MgZrRhIn (F-43m) was studied in DFT (LDA), where its hole mass (harmonic mean over directions) equals 0.772 m_e, its shear modulus (Hill average) equals 53.89 GPa, its Young's modulus (Hill average) equals 143.2 GPa, its elastic constant C11 equals 170.1 GPa and its elastic constant C12 equals 123.9 GPa.

Within rVV10, C4H5BrClN3 (P-1) (remark: doubtful) is found to have a hole mass (harmonic mean over directions) of 1.627 m_e.

Within DFT (LDA), LiLa2AgO2S2 (P-4m2) is found to have a hole mass (harmonic mean over directions) of 0.611 m_e.

Within DFT-r2SCAN, BaMgPH (P4/nmm) is found to have a hole mass (harmonic mean over directions) of 0.841 m_e, a shear modulus (Hill average) of 29.05 GPa, a Young's modulus (Hill average) of 71.00 GPa, an elastic constant C11 of 102.6 GPa and an elastic constant C12 of 12.23 GPa.

H8Mn3P2O12 (P2_1/c) was studied in DFT-r2SCAN (remark: not the ground state; doubtful), where its hole mass (harmonic mean over directions) equals 5.883 m_e.

Within optB88-vdW, orthorhombic GeS is found to have a hole mass (harmonic mean over directions) of 1.103 m_e. Experiment gives it a hole mass of 1.59 m_e (orthorhombic layered, along b, 77 K, ARPES).

Te2Se (P6_3mc) (+3% uniaxial strain along [0001], other dimensions held) was studied in DFT (LDA) (remark: doubtful), where its hole mass (harmonic mean over directions) equals 0.362 m_e.

TiSiO4 (P2_1) was studied in DFT-PBEsol (remark: doubtful), where its hole mass (harmonic mean over directions) equals 2.637 m_e.